Formula, Functional, Volume [Å³/atom], experiment
1T-niobium ditelluride, rev-vdW-DF2, 27, NbTe2 (C2/m): volume = 26.20 Å³/atom (diffraction)